Calculated properties

We ran HSE06 on a neutral Si-on-Ge antisite (site 5 of 5) in Ge3Si in C2 (24-atom cell, Ge-rich) (remark: doubtful: it includes the strain energy of another functional's geometry) and found that its formation energy is -0.67 eV.
When a TiNb₂Mo₃(110) slab in Amm2, orthorhombic (t_film = 7.8 Å) is calculated with r2SCAN, the surface energy γ is 2.84 J/m².
We ran r2SCAN-L on Sb2SSeTe in P21/m (remark: doubtful: it includes the strain energy of another functional's geometry) and found that its heat of formation is -0.20 eV/atom.
When a FeSi₂(110) slab in P4/mmm, tetragonal (t_film = 11.4 Å) is calculated with PBEsol, the work function φ is 4.94 eV. Experimentally, FeSi2 (Cmce) has a work function of 4.7 eV (film, ultraviolet photoelectron spectroscopy).